* Sc2Te3 [R-3m], neutral Te vacancy (3-fold site), 35-atom cell, Te-rich: PBE+D3(BJ) formation energy E_f 3.10 eV
* carbon [Fd-3m, cubic], N on a lattice site, 1-in-54 replacement: PBE substitution energy 4.40 eV
* ordered Cs0.5K0.5Br0.5I0.5 [Pmm2, orthorhombic], neutral Br-site vacancy, biaxially strained by +1% in the (100) plane (ordered-cell indices), supercell of 32 atoms: PBEsol (remark: doubtful: the moment doesn't fit the electron count, so bands are partly filled on this k-mesh) calculated maximum bandgap in the neighbourhood of the Fermi energy 3.467 eV, calculated gap between the highest occupied and lowest unoccupied levels 0.000 eV
* B3 beryllium telluride, (110) surface, 13.9 Å thick layer: PBEsol calculated VBM–CBM gap 1.38 eV; vs experiment: bulk BeTe (F-43m): band gap = 2.8 eV
* In3GaAl2Sb6 [Cm], neutral Sb vacancy (site 6 of 6), 36-atom cell, from the pure elements: LDA (remark: doubtful: it includes the strain energy of another functional's geometry) formation energy E_f 3.24 eV
* Al9Sr5 [R-3m, rhombohedral], neutral Sr-site vacancy (18-fold site), Sr-rich case, periodic cell with 28 atoms: MACE-MPA-0 (machine-learned potential) formation energy E_f 1.72 eV
* LaTbTe6 [Amm2, orthorhombic], sheet, 1 ML: PBE+D3(BJ) (remark: not the ground state; doubtful) density of states within about 0.2 eV of the Fermi energy 0.682 states/eV per atom, spin polarization near the Fermi level -62.67 %
* PbZn [Pm-3m, cubic], neutral antisite Zn on the Pb sublattice, Pb-rich case, periodic cell with 32 atoms: r²SCAN (remark: doubtful: it includes the strain energy of another functional's geometry) formation energy E_f -0.84 eV
* GaAlSb2 [Cm]: PBEsol (remark: doubtful: the cells may differ in a second way, such as a distortion that only some of them made, so their differences needn't come from the stated change) density of states within about 0.4 eV of the Fermi energy 0.374 states/eV per atom
* GeLaO7SiY [P1, triclinic]: PBEsol average distance d_avg from Ge to the 4 nearest atoms 1.757 Å
* GeS4Sb2 [R3m, rhombohedral], I replacing S (site 3 of 4), 1-in-16 replacement: MACE-MPA-0 (machine-learned potential) (remark: doubtful: it includes the strain energy of another functional's geometry) substitution energy 0.72 eV
* Fe7Co [Im-3m], Au substituting for Co, 1 in 4: PBE lattice parameter a 5.736 Å, mean dopant–neighbour distance over the 8 closest atoms 2.579 Å, change in average atomic volume 2.838 %
* mercuric telluride, (110) film, ~7 Å thick: r²SCAN electron affinity (EA) 4.22 eV
* PtSeTe [P3m1, trigonal], (11-20) surface, 9.8 Å thick layer: PBEsol E_surf 0.95 J m-2
* HfTiSi2 [Pmc21], (010) surface, 5.1 Å film: LDA density of states within about 0.2 eV of the Fermi energy 1.134 states/eV per atom
* AlBP2 [C2/m, monoclinic]: LDA density of states within about 0.4 eV of the Fermi energy 0.067 states/eV per atom
* AlCoW [P3_112, trigonal], (0001) surface, 8.5 Å thick layer: PBE density of states within about 0.2 eV of the Fermi energy 0.675 states/eV per atom
* Co3Pd2 [C2/m], (001) surface, 4.1 Å film: PBEsol E_surf 2.26 J m-2
* ZrTiO4 [I-4m2], (100) surface, 5.8 Å film: HSE03 calculated E_g^dir 4.138 eV; vs experiment: bulk ZrTiO4 (alloy, Pbcn): band gap = 3.65 eV (diffuse reflectance at room temperature)
* alpha-Ga2O3 [R-3c]: MACE-MPA-0+D3(BJ) (machine-learned potential) volume per atom 9.8 Å³ per atom; vs experiment: Ga2O3 (C2/m): volume = 10.44 Å³/atom (273 K, diffraction)
* Bi2Te3-type diindium tritelluride, (11-20) surface, 8.6 Å thick layer: PBEsol work function 4.85 eV
* CoFe3Ni8 [Pmmm, orthorhombic]: SCAN density of states within about 0.4 eV of the Fermi energy 0.521 states/eV per atom, spin polarization near the Fermi level -44.28 %, maximum local spin moment 3.204 μ_B
* ordered SrZr0.5Ti0.5O3 [I4/m, tetragonal], (100) surface, 11.4 Å thick layer: PBE E_vac − E_VBM 6.04 eV
* ordered Sn0.5Ge0.5S2 [I4_1/a, tetragonal], sheet, 2L: rev-vdW-DF2 cleavage energy E_cl 0.37 J m-2
* Al6As3NP2 [P31m, trigonal]: SCAN calculated VBM–CBM gap 1.29 eV
* AsSSbTe2 [R3m, rhombohedral], Se replacing S, 1-in-7 replacement: PBEsol (remark: doubtful) c-axis length 28.45 Å
* rhombohedral molybdenum disulphide, sheet, 1 ML: LDA E_vac − E_VBM 6.15 eV; vs experiment: MoS2 (2H monolayer, P63/mmc): ionisation energy = 6.02 eV (monolayer, UPS)
* InS2Se2Ta [P2_1/c, monoclinic], (001) surface, 9.5 Å thick layer: PBEsol electron affinity (EA) 4.66 eV
* O2SZn3 [Cmc2_1, orthorhombic]: MACE-MPA-0 (machine-learned potential) volume per atom 14.5 Å³ per atom
* tetragonal FeZr2, (101) surface, 10.4 Å thick layer: WC (remark: doubtful: it includes the strain energy of another functional's geometry) E_surf 2.15 J m-2
* Pt6Si2Ti [P3, trigonal], Sb replacing Si (site 1 of 2), 1-in-6 replacement: PBEsol substitution energy 1.31 eV
* GaIn5Te6, sheet: LAK electron affinity (EA) 3.53 eV